Simulation summary

According to r2SCAN+rVV10, MgRuBr4 (Fdd2) has a volume of 23.5 Å³ per atom.
According to r²SCAN, Na2AgAs (Cmcm) has a formation energy of -0.47 eV per atom.
According to HSE06, sodium aurate (Cmcm) has a calculated least direct gap of 3.32 eV.
According to r2SCAN+U, MnFeO2(OH)2 (Fdd2) has a net magnetic moment of 0.12 μB per atom.
At the r²SCAN level, CdMn3S4 (Pmn2_1) shows a gain of the lowest order found, collinear or not, over the try's own of 13.9 meV per magnetic atom, a gain of a non-collinear order with the crystal held of 11.5 meV per magnetic atom, an angle between the nearest spins that lie on no one line of 122 °, a gain of a non-collinear order over the lowest collinear one of 10.5 meV per magnetic atom, a gain of a non-coplanar order over the lowest flat or collinear one of 0.0 meV per magnetic atom and a lead of the lowest order, collinear or not, over parallel spins of 135 meV per magnetic atom.
At the HSE06 level, chalcopyrite cadmium silicon phosphide shows a net magnetic moment of 0.00 μB per atom.
At the an estimate of Eu²⁺'s light (r2SCAN+U ΔSCF and a learned potential's force constants, scaled to measurement) level, Ba3Si4B4O17 (P1) shows an estimated energy of Eu²⁺'s 5d-4f emission of 2.61 eV.
At the r2SCAN+D4 level, SiCCl3F3 (C2/m) shows a volume of 20.8 Å³ per atom. In experiments on it, the volume is 21.24 Å³/atom (diffraction).